First-principles data

At the PBE level, Al₂NP (P3m1, No. 156) shows an a-axis lattice constant of 3.486 angstrom, a length of lattice vector c of 5.798 angstrom, a density ρ of 2.693 g/cm³ and a mean NN distance of 2.036 angstrom.

According to r²SCAN+D3(BJ), AsCl₃ (P2₁2₁2₁, No. 19) ([001] axis strained uniaxially by -1%) has an a-axis lattice constant of 4.166 angstrom, a b lattice parameter of 9.418 angstrom, a length of lattice vector c of 11.21 angstrom, a density ρ of 2.738 g/cm³, a mean NN distance of 2.191 angstrom and a distance from chlorine to the closest atom in its first coordination shell of 2.188 angstrom. Measurements on AsCl3 (P212121) find a = 4.296 Å (221 K, X-ray diffraction, on the paper's own axes).

At the r²SCAN level, Ga₂AlN₃ (Immm, No. 71) ([001] axis strained uniaxially by -1%) shows an a-axis lattice constant of 2.941 angstrom, a b lattice parameter of 4.187 angstrom, a length of lattice vector c of 8.752 angstrom, a density ρ of 6.424 g/cm³, a mean NN distance of 2.054 angstrom and a distance from nitrogen to the closest atom in its first coordination shell of 2.035 angstrom.

At the r²SCAN level, ordered Sn₀.₂₅Ge₀.₇₅Te (C2/m, No. 12) ([100] axis strained uniaxially by -3.6%) shows an a-axis lattice constant of 13.72 angstrom, a b lattice parameter of 4.345 angstrom, a length of lattice vector c of 7.535 angstrom, a density ρ of 6.368 g/cm³, a mean NN distance of 2.958 angstrom and a distance from germanium to the closest atom in its first coordination shell of 2.914 angstrom.